Computed values

Q: What does MS2 give for a sheet of Zr2TiS6?
A: The ionization energy is 6.56 eV.

Task: estimate the PBEsol result for the (010) surface of Rb2CdO2 in Pbcn (9.5 Å film).
Answer: ionization energy 3.08 eV

Task: estimate the HSE06 result for the (010) surface of RbNbS3 in Cmc21 (12.2 Å film).
Answer: ionization energy 5.04 eV

Task: estimate the rev-vdW-DF2 result for the (11-20) CaHgBr2 surface in R-3m, no. 166 (slab thickness = 6.2 Å).
Answer: ionization energy 5.42 eV

Task: estimate the WC result for the (110) In2SnSe surface in I-42d, no. 122 (slab thickness = 9.0 Å).
Answer: ionization energy 4.44 eV

Q: What does LDA give for the (001) Bi2O2S surface in Pnnm, no. 58 (slab thickness = 5.7 Å)?
A: The ionization energy is 5.19 eV.

Q: What does r²SCAN give for the (001) rock-salt CdO surface (slab thickness = 11.8 Å)?
A: The ionization energy is 5.00 eV.

Q: What does HSE06 give for the (10-11) RaCa2As2 surface in P-3m1, no. 164 (slab thickness = 11.2 Å)?
A: The ionization energy is 3.51 eV.

Task: estimate the HSE12s result for the (010) Rb2ZnAsH surface in P2_1/m, no. 11 (slab thickness = 8.4 Å).
Answer: ionization energy 2.64 eV

Task: estimate the r²SCAN result for the (100) ordered Mg0.5Zn0.5O surface in P-4m2, no. 115 (slab thickness = 11.3 Å).
Answer: ionization energy 5.74 eV

Task: estimate the rVV10 result for a sheet of WReS4 in P-1 (1 layer).
Answer: ionization energy 5.88 eV

Q: What does rVV10 give for a sheet of ZrSnS2Se2 in Pmn21 (2 layers)?
A: The ionization energy is 6.28 eV.

Q: What does HSE06 give for the (100) SrCrMn2F8 surface in Cmmm, no. 65 (slab thickness = 7.0 Å) (remark: not the ground state)?
A: The ionization energy is 5.24 eV.

Q: What does r²SCAN give for a (001) film of Pb3S2Br2 (around 8 Å in thickness, indices relative to the ordered structure's axes, outermost Br exchanged for Cl)?
A: The ionization energy is 5.62 eV.

Task: estimate the LDA result for a sheet of CaHI in P4/nmm (2 layers).
Answer: ionization energy 6.62 eV

Q: What does HISS give for the (100) Fr5AuBr4 surface in I4/mmm, no. 139 (slab thickness = 10.3 Å)?
A: The ionization energy is 4.62 eV.

In the lab, GaSe (phase not stated) shows an ionisation energy of 5.4 eV.
Q: What does HSE12s give for a sheet of gamma′-GaSe in R-3m, no. 166 (2-layer slab)?
A: The ionization energy is 6.00 eV.

Q: What does r2SCAN+D4 give for a sheet of InSbS in C2/m, no. 12 (thickness 1 layer)?
A: The ionization energy is 5.55 eV.

In experiments on CdTe (F-43m), the ionisation energy is 5.8 eV ((110) face).
Q: What does LDA give for the (110) CdTe surface in Pnma, no. 62 (slab thickness = 7.9 Å)?
A: The ionization energy is 5.45 eV.

Q: What does HISS give for the (100) ordered Hg0.4Zn0.6Se surface in Imm2, no. 44 (slab thickness = 6.2 Å)?
A: The ionization energy is 6.38 eV.

Q: What does HSE12 give for a sheet of ordered Hf0.5Ti0.5Se2 in C2/m, no. 12 (2-layer slab) (remark: doubtful: this k-mesh is coarse for a metal)?
A: The ionization energy is 5.95 eV.

Q: What does r²SCAN give for the (110) B2PAs surface in I-42d, no. 122 (slab thickness = 11.5 Å)?
A: The ionization energy is 5.55 eV.

Q: What does vdW-DF-C09 give for a sheet of Ge2AlTaO6 in R3 (2 layers) (remark: doubtful)?
A: The ionization energy is 5.48 eV.

Task: estimate the HSE06 result for the (10-10) Ge2Si surface in P-3m1, no. 164 (13.7 Å slab, dangling bonds saturated with H).
Answer: ionization energy 4.81 eV